When VSiC₂ [P6₃mc, hexagonal] is calculated with r2SCAN, the V/N is 10.9 Å^3/atom. When AlB5N6 [R3] (at 6 GPa) is calculated with mBJ, the calculated direct band gap is 7.122 eV. We ran PW91 on Se [C2/m] (remark: doubtful) and found that its DOS within ~0.2 eV of E_F is 0.184 states/eV per atom. When Cu [I4/mmm, tetragonal] is calculated with PBE, the DOS within ~0.2 eV of E_F is 0.315 states/eV per atom and the Fermi-surface average of v_F is 10.76 10⁵ m/s. When Ta₂NbCN₂ [Imm2, orthorhombic] (biaxially strained by +2% in the (001) plane) is calculated with PBE, the V/N is 12.1 Å^3/atom. When AuCu3-type ScGa₃ is calculated with PBEsol, the cell parameter a is 4.046 angstrom, the calculated density is 6.373 g/cm^3 and the average nearest-neighbor distance ⟨d_NN⟩ is 2.861 angstrom. Measurements on it find a = 4.092 Å (cubic AuCu3-type, powder X-ray diffraction). When ordered Sn₀.₅Si₀.₅O₂ [P2₁/c, monoclinic] (+2.4% biaxial (001) strain at constant perpendicular cell length) is calculated with rigid-ion Morse (force field), the strain energy per atom is 20.26 meV/atom and the mean in-plane stress (negative in compression) is 12.48 GPa. We ran r2SCAN+D3(BJ) on Al3PAs2 [P3m1] (at 1 GPa) and found that its calculated energy band gap is 1.70 eV.